compound & symmetry & system & experimental value & theory & remark & result \\
\hline
cubic Sr$_2$MnFeO$_6$ & Fm$\bar{3}$m & - & - & PBE & - & largest spin moment on one atom 2.904 μB \\
tetragonal MgZn$_4$O$_5$ & I$\bar{4}$ & - & - & PBEsol & - & volume 11.8 Å³/atom \\
TiN & - & - & volume 9.51 Å³/atom (diffraction) & PBE & - & volume 9.6 Å³/atom \\
Hf2CoNi3Si4 & C222 & -0.75% biaxial strain in the (001) plane & - & SevenNet-0 (machine-learned potential) & - & volume 13.5 Å³/atom \\
orthorhombic WMoSTe$_3$ & Pmc2$_1$ & +1% biaxial strain in the (001) plane & - & HSE06@PBE & doubtful: the step to a band edge, which was taken from another method's bands, may not hold here & calculated band gap 0.93 eV \\
rutile HfO$_2$ & - & +3% biaxial strain in the (001) plane, other dimensions held & unstrained HfO2 (monoclinic, P21/c): highest zone-centre phonon 774 cm⁻¹ (highest Raman-active mode, Raman spectroscopy) & PET-OMat-S (machine-learned potential) & without LO-TO splitting & top optical phonon 704 cm-1 \\
rhombohedral Li$_7$TaO$_6$ & R3 & +1.5% biaxial strain in the (0001) plane & - & PBE & doubtful & mean electron mass 2.59 m_e \\
monoclinic WMoS$_2$Te$_2$ & Cm & - & - & r2SCAN+D3(BJ) & - & volume 22.2 Å³/atom \\
Sb7Br3 & C2/m & - & - & PBE+D3(BJ) & doubtful & density of states at the Fermi level 0.490 states/eV per atom \\
Ga5P2As3 & Imm2 & - & - & PBEsol & - & volume 21.6 Å³/atom \\
trigonal EuAl$_2$Si$_2$ & P$\bar{3}$m1 & +1.5% uniaxial strain along [0001] & unstrained EuAl2Si2 (P-3m1): saturation moment per atom 1.4 μB (single crystal, in a saturating field, 2 K, SQUID magnetisation) & r2SCAN & - & net moment 1.38 μB/atom \\
hexagonal TaVN$_2$ & P$\bar{6}$ & +1.5% uniaxial strain along [1-100] & - & LDA & - & density of states within about 0.4 eV of the Fermi level 0.250 states/eV per atom \\
tetragonal Sr$_2$CuCoO$_6$ & P4/mmm & +2% uniaxial strain along [100], other dimensions held & - & PBEsol & - & net moment 0.31 μB/atom \\
trigonal ScAlN$_2$ & P3m1 & +1.5% biaxial strain in the (0001) plane & - & r2SCAN & - & energy relative to the unstrained cell 3.951 meV/atom; mean in-plane stress, positive in tension 3.173 GPa \\
hexagonal CoAg$_3$ & P$\bar{6}$m2 & +1% biaxial strain in the (0001) plane & - & MACE-MPA-0 (machine-learned potential) & - & energy relative to the unstrained cell 2.055 meV/atom; mean in-plane stress, positive in tension 1.947 GPa \\
trigonal ScCuS$_2$ & P3m1 & - & - & PBEsol & - & energy of formation -1.35 eV/atom \\
CuPt-ordered InGaP$_2$ & - & at 1.5 GPa & - & RPBE & - & lowest optical phonon at the zone centre (negative if imaginary) 64.13 cm⁻¹ \\
trigonal TiO$_2$ & P3$_1$21 & - & TiO2 (rutile, P42/mnm): density 4.2 g/cm³ (specific gravity) & PBE & - & density 2.193 g/cm³; mean distance to the nearest neighbour 1.822 Å; lattice constant a 5.756 Å; lattice constant c 6.323 Å; shortest distance from Ti to another atom 1.822 Å \\
tetragonal GaAlP$_2$ & P$\bar{4}$m2 & -1.6% biaxial strain in the (100) plane & - & PBEsol & - & mean electron mass 0.33 m_e \\
tetragonal ZrTiS$_4$ & P$\bar{4}$m2 & - & - & PBE & - & calculated smallest direct gap 0.353 eV \\
B4 MgO & - & - & MgO (Fm-3m): longitudinal speed of sound 9.71 km/s (298 K), transverse speed of sound 6.04 km/s (isotropic average), Debye temperature 946 K (limit as T approaches 0 K); MgO (rock salt, Fm-3m): Poisson's ratio 0.183 (293 K, Hill average of single-crystal constants, resonance) & PET-MAD-S 1.6 (machine-learned potential) & - & elastic constant C44 63.28 GPa; Poisson's ratio (Hill average) 0.330; longitudinal speed of sound in a polycrystal 7.812 km/s; transverse speed of sound in a polycrystal 3.937 km/s; elastic Debye temperature 577.5 K \\
rhombohedral BiTaS$_2$ & R$\bar{3}$m & - & - & PBE & - & density 9.214 g/cm³; mean distance to the nearest neighbour 2.716 Å; lattice constant a 4.348 Å; lattice constant c 14.99 Å; mean distance from the Bi site to its 6 nearest neighbours 3.131 Å \\
Ti3VSi4 & Pmmm & +1.5% biaxial strain in the (010) plane & - & PBE & - & calculated band gap 0.00 eV \\
orthorhombic Cd$_2$Hg$_2$S$_3$Se & Pmm2 & - & - & PET-MAD-S 1.6+D3(BJ) (machine-learned potential) & - & bulk modulus 57 GPa \\
tetragonal CaSn$_3$Se$_2$S$_2$ & P4/mmm & +2% biaxial strain in the (001) plane & - & PBEsol & - & lattice constant a 5.950 Å; lattice constant c 5.810 Å; density 4.991 g/cm³; mean distance to the nearest neighbour 2.905 Å; shortest distance from Ca to its first shell of neighbours 2.905 Å; longest distance from Ca to its first shell of neighbours 2.975 Å \\
rhombohedral SrAl$_2$ZrO$_6$ & R32 & - & - & r2SCAN & - & mean electron mass 1.42 m_e \\
orthorhombic AgCu$_2$Sn & Amm2 & -1.5% biaxial strain in the (100) plane & - & PBEsol & - & volume 15.2 Å³/atom \\
hexagonal LiNi$_6$P$_4$ & P$\bar{6}$m2 & - & - & r2SCAN & - & energy of formation -0.58 eV/atom \\
orthorhombic WNbC$_2$ & Pmm2 & on the lattice of WVC2 & - & LDA & - & calculated band gap 0.00 eV \\
trigonal MnCd$_4$S$_5$ & P3m1 & - & - & SevenNet-l3i5 (machine-learned potential) & without LO-TO splitting & top optical phonon 296 cm-1 \\
tetragonal K$_3$TaNb$_2$O$_9$ & P4mm & - & - & PBEsol & - & lattice constant a 3.978 Å; lattice constant c 12.08 Å; density 5.453 g/cm³; mean distance to the nearest neighbour 2.111 Å; shortest distance from Nb to its first shell of neighbours 1.891 Å; longest distance from Nb to its first shell of neighbours 2.135 Å \\
K4CuAgP2 & C2/m & - & - & HSE06 & - & calculated band gap 1.70 eV \\